Calculated properties

Q: What does r2SCAN give for Ir<sub>5</sub>NiCr<sub>2</sub> [I4/mmm, no. 139]?
A: The volume is 13.4 Å³/atom.

Task: estimate the EAM (force field) result for Al<sub>3</sub>Zr<sub>5</sub> [I4/mcm, no. 140].
Answer: volume 21.5 Å³/atom

Task: estimate the PBEsol result for CuScS<sub>2</sub> [R-3m, no. 166].
Answer: volume 21.2 Å³/atom
In the lab, CuScS2 (P3m1) shows a volume of 18.40 Å³/atom (diffraction).

Q: What does optB88-vdW give for GaIr [R-3m, no. 166]?
A: The volume is 14.8 Å³/atom.
In the lab, GaIr (Pm-3m) shows a volume of 13.55 Å³/atom (diffraction).